{"formula": "GaAl2BAs4", "sg": "Pm", "xc": "DD-r²SCANH", "calculated lowest direct bandgap [eV]": 1.627}
{"formula": "ScGaO3", "sg": "C2/m", "xc": "hybrid DFT (HSE06)", "calculated lowest direct bandgap [eV]": 3.888}
{"formula": "CaBO3", "sg": "P1", "xc": "DD-PBE0+SOC", "calculated lowest direct bandgap [eV]": 8.733}
{"formula": "Ti2Rh2AsP", "sg": "P-4m2", "xc": "DFT (r2SCAN)", "calculated lowest direct bandgap [eV]": 1.029}
{"formula": "Ga4PSb3", "sg": "Cm", "case": "under biaxial strain of -0.8% in the (001) plane", "xc": "r²SCAN+SOC", "remark": "doubtful: the gap is so narrow that the bands may be crossed or inverted", "calculated lowest direct bandgap [eV]": 0.024}
{"formula": "KRb3Cl4F4", "sg": "Amm2", "xc": "DFT (r2SCAN)", "calculated lowest direct bandgap [eV]": 3.375}
{"formula": "Na2K3Br5", "sg": "C2/m", "case": "with the lattice vectors of Na2Tl3Br5", "xc": "GAM", "calculated lowest direct bandgap [eV]": 3.714}
{"formula": "HfSe2", "sg": "R-3m", "case": "at 4 GPa", "xc": "sX-LDA", "calculated lowest direct bandgap [eV]": 1.596, "measured": "HfSe2 (1T, P-3m1) at ambient pressure: smallest direct gap = 2.02 eV (reflectivity)"}
{"formula": "Cs2GeCl5Br", "sg": "I4mm", "xc": "r²SCAN+D3(BJ)", "calculated lowest direct bandgap [eV]": 2.356}
{"formula": "Rb2HgGeSe4", "sg": "I-42m", "xc": "hybrid DFT (HSE06)", "calculated lowest direct bandgap [eV]": 2.653}
{"formula": "InSe", "sg": "R-3m", "xc": "PBEsol+D3", "calculated lowest direct bandgap [eV]": 0.289, "measured": "InSe (rhombohedral, R3m): smallest direct gap = 1.35 eV"}
{"formula": "YIn2GaN4", "sg": "P3m1", "xc": "DFT-LDA", "calculated lowest direct bandgap [eV]": 0.687}
{"formula": "BaHfAs2O8", "sg": "P-3", "xc": "B3LYP", "calculated lowest direct bandgap [eV]": 6.348}
{"formula": "Ag3TaSe2Te2", "sg": "Cmm2", "xc": "evGW0@r²SCAN", "calculated lowest direct bandgap [eV]": 3.007}
{"formula": "In3GaAlP5", "sg": "Cm", "xc": "hybrid DFT (HSE06)", "calculated lowest direct bandgap [eV]": 1.994}
{"formula": "Mg3HgTe4", "sg": "P-43m", "xc": "DFT (PBEsol)", "calculated lowest direct bandgap [eV]": 1.155}